| Compound | Symmetry | Case | Theory | Remark | Volume [Å³ per atom] | experiment |
|---|---|---|---|---|---|---|
| indium gallium nitride (In2GaN3) | No. 164 | uniaxial [0001] strain of +0.75% | GFN1-xTB (tight binding) | - | 13.1 | - |
| B5N4As | No. 44 | - | GGA-PBEsol | - | 7.2 | - |
| strontium nitride (SrN6) | No. 70 | - | HSE | - | 15.2 | - |
| Ru-Pt compound RuPt3 | No. 123 | - | r²SCAN | - | 14.8 | - |
| Ti4InC2As | P-6m2 | - | r²SCAN+D3(BJ)-ATM | - | 14.0 | - |
| yttrium indium gallium arsenide (Y2In3Ga3As8) | No. 156 | - | r²SCAN | - | 27.5 | - |
| titanium tantalum gallium carbide (TiTaGaC) | No. 164 | - | optB88-vdW | doubtful: the cell isn't fully relaxed | 14.1 | - |
| Cu2SrSiSSe3 | No. 1 | - | MACE-MPA-0 (machine-learned potential) | - | 22.8 | - |
| calcium bismuth antimonide (Ca2BiSb2) | No. 71 | biaxial ε∥ = +2.4%, (100) plane | r²SCAN | - | 31.3 | - |
| cadmium antimonide (CdSb2) | No. 33 | - | r²SCAN | - | 36.0 | - |
| Cs2B2ZrO6 | No. 166 | - | GGA-PBEsol | doubtful: it relaxed to a cell whose proportions differ from the given one's by over 8% | 15.5 | - |
| rubidium magnesium phosphide (Rb4MgP2) | No. 166 | - | HISS | - | 40.9 | - |
| high-pressure clinoenstatite (magnesium metasilicate) | No. 15 | external pressure of 8 GPa | GGA-PBEsol | - | 9.6 | MgSiO3 (Pbca) at ambient pressure: volume 10.42 Å³/atom (diffraction) |
| In4P2BiSb | No. 156 | - | optB88-vdW | - | 31.8 | - |
| W3Mo | P4/mmm | - | LDA | - | 15.3 | - |
| Cd2Sn3O8 | C2/m | - | WC | - | 13.9 | - |
| Lu2ScInO | P4/mmm | - | HSE | - | 19.4 | - |
| W2CSi | No. 25 | - | LDA | - | 12.7 | - |
| Ba2NbO4 | I4/mmm | - | optB86b-vdW | - | 16.1 | - |
| ordered Ge0.5Sn0.5 | No. 51 | - | r²SCAN | - | 28.8 | - |
| CrVO4-type gallium(III) phosphate | - | - | r²SCAN | - | 10.3 | GaPO4 (P3121): volume 12.74 Å³/atom (293 K, diffraction) |
| ordered Ta1.5Nb0.5W | No. 123 | - | r²SCAN | - | 17.2 | - |
| wurtzite CdS | P63mc | -1% uniaxial strain along [0001] | LDA | - | 24.3 | unstrained CdS (P63mc): volume 25.12 Å³/atom (diffraction) |
| titanium copper boride (TiCuB) | No. 63 | biaxial ε∥ = -0.75%, (001) plane | LDA | - | 10.2 | - |
| YBi3O4Se2 | Amm2 | - | mBEEF | - | 18.4 | - |
| In2SbP | P-4m2 | - | PET-OMAD-S (machine-learned potential) | - | 29.7 | - |
| ordered Hf0.5Zr0.5Cr2 | No. 216 | - | PET-OMat-S (machine-learned potential) | - | 15.0 | - |
| Cu2CrS4 | I-42m | at 4 GPa | r²SCAN+rVV10 | - | 17.6 | - |
| strontium oxide (SrO3) | No. 41 | external pressure of 15 GPa | r²SCAN | - | 12.1 | - |
| Ru-In compound RuIn3 | No. 136 | - | PET-OMAD-S (machine-learned potential) | - | 22.0 | - |
| Al2PSb | P3m1 | at 1 GPa | PET-MAD-S 1.6 (machine-learned potential) | - | 24.4 | - |
| Hf2ZrSSe5 | No. 156 | uniaxial [11-20] strain of -0.5% | r²SCAN+rVV10 | - | 24.8 | - |